DFT results

| crystal | space group | case | functional | remark | result | observed |
|---|---|---|---|---|---|---|
| KB2TaO6 | Pmn21 | S substituting for O (site 2 of 4), 1 in 24 | r2SCAN+rVV10 | - | calculated widest gap near the Fermi level 3.345 eV; calculated gap between filled and empty levels 3.345 eV | - |
| Cd3Zn3S4Se2 | P-4m2, no. 115 | neutral selenium vacancy defect, 24-atom host supercell | hybrid DFT (HSE06) | - | calculated widest gap near the Fermi level 1.948 eV; calculated gap between filled and empty levels 1.948 eV | - |
| GaAl2P3 | P63mc | - | GW (G₀W₀@r2SCAN) | - | calculated widest gap near the Fermi level 2.386 eV; calculated gap between filled and empty levels 2.386 eV | - |
| RbLiCrO4 | P6_3, no. 173 | substitutional platinum on the lithium site, site fraction 1/6 | hybrid DFT (HSE06) | - | calculated widest gap near the Fermi level 2.505 eV; calculated gap between filled and empty levels 2.505 eV; net spin moment of the cell 1 μB; largest spin moment on one atom 1.008 μB | - |
| SrLaPSe | R3m, no. 160 | neutral phosphorus vacancy defect, 28-atom host supercell | r2SCANh | doubtful: the k-mesh, or the interpolation on it, may be too coarse | calculated widest gap near the Fermi level 1.480 eV; net spin moment of the cell 1 μB | - |
| Ga5Al3N8 | R3m | - | hybrid DFT (HSE06) | - | calculated widest gap near the Fermi level 3.457 eV; calculated gap between filled and empty levels 3.457 eV | - |
| Cd2Zn3O5 | R-3m, no. 166 | substitutional manganese on the zinc site (site 1 of 2), site fraction 1/12 | revPBE0 | doubtful: the result may have an error that comes from the set-up or the analysis | calculated widest gap near the Fermi level 0.990 eV; calculated gap between filled and empty levels 0.990 eV | Cd0.4Zn0.6O (alloy, wurtzite, P63mc): optical gap 2.95 eV (direct, electrodeposited polycrystalline film, optical transmission) |
| sillimanite (Al2SiO5) | - | substitutional silver on the aluminum site (4-fold site), site fraction 1/16 | HISS | doubtful: the cell isn't fully relaxed | calculated widest gap near the Fermi level 5.426 eV; calculated gap between filled and empty levels 2.623 eV | undoped Al2SiO5 (Pnma): band gap 9.1 eV (single crystal, XPS valence edge plus core-level electron energy loss onset) |
| Mg2CdZnTe4 | I-42m, no. 121 | - | HISS | - | calculated widest gap near the Fermi level 2.763 eV; calculated gap between filled and empty levels 2.763 eV | - |
| Ra2ScSbO6 | Fm-3m | - | r2SCAN+D3(BJ) | - | calculated widest gap near the Fermi level 3.963 eV; calculated gap between filled and empty levels 3.963 eV | - |
| Sr3CoPtO6 | R-3c, no. 167 | - | hybrid DFT (HSE06) | doubtful | calculated widest gap near the Fermi level 3.741 eV | - |
| CaPbSn2O6 | Amm2, no. 38 | - | hybrid DFT (HSE06) | - | calculated widest gap near the Fermi level 3.207 eV; calculated gap between filled and empty levels 3.207 eV | - |